DFT results

Pb2SnZrO6 (Fm-3m) by MACE-MPA-0 (machine-learned potential) → volume 14 Å³/atom
monoclinic Sc4InAlN6 (scandium indium aluminum nitride) (C2/m), uniaxial [001] strain of -2% by PET-OMat-S (machine-learned potential) → volume 11 Å³/atom
cubic CdO (cadmium oxide) (Fm-3m) by r²SCAN → volume 13 Å³/atom [expt.: volume = 12.94 Å³/atom (diffraction)]
tetragonal CsMg2V3O10 (cesium magnesium vanadium oxide) (P4/mmm) by PBE+U → volume 13 Å³/atom
monoclinic Li2Pt7Pd7 intermetallic (Cm), +0.8% biaxial strain parallel to (010) by PET-OMat-S (machine-learned potential) → volume 15 Å³/atom
tetragonal WTiO4 (tungsten titanium oxide) (I-4m2) by GGA-PBE → volume 11 Å³/atom
cubic La4MgP4O (P-43m) by MACE-MPA-0 (machine-learned potential) → volume 25 Å³/atom
trigonal La2YLuO6 (lanthanum yttrium lutetium oxide) (P3m1), ordered P3m1 structure with 10% unlike-atom pairs by SevenNet-0 (machine-learned potential) → volume 15 Å³/atom
trigonal Ni6AuCu2Sn3 intermetallic (P-3m1) by LAK → volume 14 Å³/atom
monoclinic Ga8P3As5 (P2), uniaxial [100] strain of -1.5% by GGA-PBEsol → volume 21 Å³/atom
MgCd2ZnS4 (Pm) by r2SCAN+D4 → volume 23 Å³/atom
hexagonal VTl2CS (P-6m2) by GGA-PBEsol → volume 19 Å³/atom
HfS2 (P63mc) by r2SCAN+D3(BJ) (remark: doubtful) → volume 22 Å³/atom
tetragonal WGe2 (tungsten germanide) (I4/mmm), P = 3 GPa by r²SCAN → volume 15 Å³/atom
monoclinic RuCo2Cu intermetallic (C2/m), uniaxial [010] strain of +3.6% by GGA-PBEsol (remark: not the ground state) → volume 12 Å³/atom
Ga3AlN4 (Pm) by GFN1-xTB (tight binding) → volume 13 Å³/atom
hexagonal NiCuAl6 intermetallic (P-6m2) by RPBE → volume 16 Å³/atom
orthorhombic ZnGePAs (I212121), uniaxial [010] strain of -1% by SevenNet-l3i5 (machine-learned potential) → volume 22 Å³/atom
rhombohedral TaTi4C5 (tantalum titanium carbide) (R-3m) by GGA-PBEsol → volume 10 Å³/atom
MgTe3 (P-421m) by vdW-DF2 → volume 40 Å³/atom
L12 PtCo3, P = 20 GPa by EAM (force field) → volume 11 Å³/atom
orthorhombic HfSnO4 (hafnium tin oxide) (Cmmm) by DFT-LDA → volume 12 Å³/atom
trigonal MoSi2C3 (P3m1) by GGA-PBEsol → volume 11 Å³/atom
tetragonal GeSi3O8 (P-4), uniaxial [100] strain of +2% by GGA-PBEsol → volume 16 Å³/atom
rhombohedral Ta2CAl (R-3m) by PET-MAD-S 1.6 (machine-learned potential) → volume 14 Å³/atom
CoNi4Si10 (R-3m), -2.4% biaxial strain in the (0001) plane by PET-OMat-S (machine-learned potential) → volume 13 Å³/atom
gamma-AlTi (P4/mmm) by GGA-PBE → volume 16 Å³/atom
AlGaN2 (P3m1) by GGA-PBE → volume 11 Å³/atom
CsCl-type ZrCu by DFT-LDA → volume 16 Å³/atom
hexagonal MgCo6Ge6 (magnesium cobalt germanide) (P6/mmm) by SevenNet-0 (machine-learned potential) → volume 13 Å³/atom [expt.: volume = 13.27 Å³/atom (diffraction)]
hcp Ni (P63/mmc) by MACE-MPA-0 (machine-learned potential) → volume 11 Å³/atom [expt.: Ni (Fm-3m): volume = 10.94 Å³/atom (293 K, diffraction)]
trigonal Pb4Nb2O9 (lead niobium oxide) (P-3m1), P = 8 GPa by GGA-PBE → volume 15 Å³/atom